At the DFT-HSE06 level, Ca<sub>2</sub>CdSeO<sub>6</sub> (space group R3) (lattice fixed to that of Ca<sub>2</sub>CdTeO<sub>6</sub>) shows a calculated minimum vertical band gap of 2.765 eV.
At the DFT-r2SCAN level, ScRhIn<sub>5</sub> (space group P4/mmm) shows a cell volume per atom of 21.8 A^3/atom.
At the DFT-PBEsol level, Ti<sub>6</sub>AgAl (space group P-6m2) (remark: without LO-TO splitting) shows a highest Γ-point phonon frequency of 306 cm⁻¹.
At the DFT-PBEsol level, Ga<sub>3</sub>AlP<sub>2</sub>Sb<sub>2</sub> (space group Amm2) shows a formation energy of -0.21 eV atom⁻¹.
At the DFT-HSE06 level, MnB<sub>4</sub> (space group Pnnm) shows a cell volume per atom of 7.1 A^3/atom. As measured, MnB4 (C2/m) has a volume of 7.33 Å³/atom (diffraction).
According to DFT-PBEsol, CsK2InCl6 (space group R3) has a bulk modulus K of 16 GPa.
At the DFT-HSE06 level, ScPd<sub>2</sub>InGa<sub>2</sub> (space group P-3m1) (remark: doubtful: it includes the strain energy of another functional's geometry) shows a formation energy of -0.74 eV atom⁻¹.
At the DFT-PBEsol level, RbScSe<sub>2</sub> (space group R-3m) shows a Debye temperature from elastic constants of 268.6 K.
At the PET-OMat-S (machine-learned potential) level, MnCr<sub>2</sub>Te<sub>4</sub> (space group P-1) shows a bulk modulus K of 43 GPa.
According to DFT (LDA), Ti<sub>2</sub>TaIr (space group P4<sub>2</sub>/mmc) has an electronic DOS in a window of about ±0.2 eV centered on the Fermi energy of 1.030 states/eV per atom.
According to DFT-HSE06, GeBi<sub>2</sub>Te<sub>4</sub> (space group R-3m) (-1.5% strain applied along the [0001] axis) has a calculated band-gap energy of 0.93 eV. In the lab, unstrained GeBi2Te4 (R-3m) shows a band gap of 0.2 eV.
According to MACE-MPA-0 (machine-learned potential), Mg<sub>3</sub>Zn<sub>3</sub>S<sub>2</sub>Se<sub>4</sub> (space group Cm) has a lowest Γ-point phonon frequency excluding acoustic modes (imaginary reported as negative) of 51.33 cm⁻¹.